DFT results

CsLiTeCl6 (space group P312), at 4 GPa
functional: r2SCAN
remark: without LO-TO splitting
highest-frequency Γ mode without LO–TO splitting: 338 cm^-1

TiSrSi₂O₇ (space group Cmcm), ε = +1.5% along [001], all other strain components zero
functional: HSE06
calculated Eg (direct): 5.855 eV
E_strained − E_unstrained: 2.496 meV/atom
stress along the uniaxial loading direction (positive for tension): 4.208 GPa

antiperovskite tetramanganese nitride (space group Pm-3m), ε_[001] = +1%, uniaxial
functional: r2SCAN
atomic volume: 12.7 Å³ per atom
measured: unstrained Mn4N (Pm-3m): volume 11.57 Å³/atom (diffraction)

MoV₂ (space group I4/mmm)
functional: r²SCAN+SOC
density of states within about 0.2 eV of the Fermi energy: 1.174 states/eV per atom
average band velocity magnitude at EF: 3.993 10⁵ m/s